Computed values

At the vdW-DF-cx level, ReMoS2Se2 (space group No. 160) shows a density of states within about 0.2 eV of the Fermi level of 0.664 states/eV per atom.
At the DFT (LDA) level, ordered Sn0.75Ge0.25Se (space group No. 160) shows a calculated band gap of 0.00 eV.
At the DFT-r2SCAN level, Sc5Pt4Sn (space group No. 123) (ε_[100] = +1.6%, uniaxial) (remark: doubtful: the k-mesh, or the interpolation on it, may be too coarse) shows a volume of 18.9 Å³/atom.
According to WC, WMnFeZn (space group No. 216) has a volume of 12.3 Å³/atom.
According to DFT-HSE06, Cd2GeSe4 (space group No. 121) has an energy of formation of -0.57 eV/atom.
At the PET-MAD-S 1.6 (machine-learned potential) level, Au2CuSbS4 (space group I-42m) shows an energy of formation of -0.06 eV/atom.
At the DFT-PBEsol level, V4O9 (space group Pnma) shows a density of states within about 0.4 eV of the Fermi level of 0.322 states/eV per atom, a spin polarisation near the Fermi level of 50.44 % and a largest spin moment on one atom of 0.765 μB.
At the DFT-HSE06 level, LaGeBi2 (space group P4/mmm) shows an energy of formation of -0.51 eV/atom.
According to DFT-r2SCAN, Y2CoFeCSi2 (space group No. 8) has a calculated band gap of 0.00 eV.
According to DFT-PBEsol, Zr2CuGa3 (space group No. 166) has a density of states within about 0.2 eV of the Fermi level of 0.549 states/eV per atom.
At the DFT-PBEsol level, CoRh3Sb4S4 (space group No. 146) shows a hole mass (harmonic mean over directions) of 0.414 m_e.
At the DFT-r2SCAN level, MgCd2Hg2Te5 (space group Imm2) shows a calculated smallest direct gap of 0.684 eV.
In experiments on CaCO3 (hexagonal) at ambient pressure, the density is 2.71 g/cm³ (single crystal). At the DFT-r2SCAN level, post-aragonite calcium carbonate (at p = 8 GPa) shows a lattice constant a of 4.893 Å, a lattice constant b of 4.663 Å, a lattice constant c of 4.237 Å, a density of 3.438 g/cm³, a mean distance to the nearest neighbour of 1.507 Å and a shortest distance from C to its first shell of neighbours of 1.278 Å.
At the DFT-HSE06 level, Mn2FeNi9 (space group No. 164) shows a density of states within about 0.4 eV of the Fermi level of 0.217 states/eV per atom, a spin polarisation near the Fermi level of -3.61 % and a largest spin moment on one atom of 3.940 μB.
At the DFT-r2SCAN level, Ca2MnS3 (space group C2/m) shows a largest spin moment on one atom of 4.417 μB.
According to SevenNet-l3i5 (machine-learned potential), HfCr3Al2C2 (space group No. 156) has an elastic constant C44 of 66.45 GPa, a Poisson's ratio (Hill average) of 0.321, a longitudinal speed of sound in a polycrystal of 6.132 km/s, a transverse speed of sound in a polycrystal of 3.146 km/s and an elastic Debye temperature of 449.6 K.
At the BEEF-vdW level, LaTiFe2Ge2 (space group P-3m1) shows a volume of 17.5 Å³/atom.
At the DFT-HSE06 level, UAg2Si2 (space group I4/mmm) (remark: doubtful; without LO-TO splitting) shows a top optical phonon of 453 cm-1.
At the DFT-r2SCAN level, MnPb2 (space group No. 140) (in the MnSn2 lattice) shows a net moment of 1.20 μB/atom.
At the DFT-r2SCAN level, Al5N2PAs2 (space group No. 160) (R3m-ordered, unlike-pair fraction 30%) shows a density of 3.365 g/cm³, a mean distance to the nearest neighbour of 2.123 Å, a lattice constant a of 3.615 Å and a lattice constant c of 89.92 Å.
Experimentally, LaCoO3 (R-3c) has a band gap of 0.3 eV (at an unstated temperature, by optical conductivity). At the DFT-r2SCAN level, LaCoO3 (lanthanum cobalt oxide) (space group No. 74) shows a calculated band gap of 0.00 eV.
According to DFT-PBEsol, ZrVF6 (space group No. 139) has a net moment of 0.00 μB/atom.
At the DFT-HSE06 level, TlPtF3 (space group No. 221) shows a lowest optical phonon at the zone centre (negative if imaginary) of 35.13 cm⁻¹.
According to DFT-PBEsol, ZnPb3Se2Te2 (space group R3m) has a calculated band gap of 0.15 eV.